Calculated properties

compound & space group & system & functional & atomic volume [Å^3/atom] & measured \\
\hline
Co$_3$GdB$_2$ & P6/mmm & - & HISS & 10.8 & volume 11.15 Å³/atom (diffraction) \\
PdNiFe$_2$ & Cmmm & - & PET-OMat-S (machine-learned potential) & 12.6 & - \\
SnHgSr & P6$_3$mc & -2% uniaxial strain parallel to [0001] & GGA-PBEsol & 27.6 & - \\
GeTe$_2$ & Fdd2 & biaxial ε$_∥$ = +3%, (001) plane & GGA-PBEsol & 36.6 & - \\
SiHF$_3$ & Cmc2$_1$ & external pressure of 1.5 GPa & HSE06+D3 & 13.1 & - \\
Ag2Zn & I4/mmm & +1.2% biaxial strain in the (100) plane & r²SCAN & 16.2 & - \\
Ir$_3$V$_2$ & I4/mmm & - & r²SCAN & 14.1 & - \\
Ru$_2$CaS$_4$O$_2$ & C2 & - & GGA-PBEsol & 16.2 & - \\
Rb2CaThO4 & P2/m & +1.2% biaxial strain in the (010) plane & PET-OMat-S (machine-learned potential) & 19.3 & - \\
AgSrP & P$\bar{6}$m2 & - & r²SCAN & 23.6 & AgSrP (P63/mmc): volume 23.09 Å³/atom (diffraction) \\
Ga4TeSeS2 & Cm & - & HSE06+D3(BJ) & 23.9 & - \\
NiPtCo$_2$ & I4/mmm & biaxial ε$_∥$ = -3%, (100) plane & PET-OMat-S (machine-learned potential) & 11.7 & - \\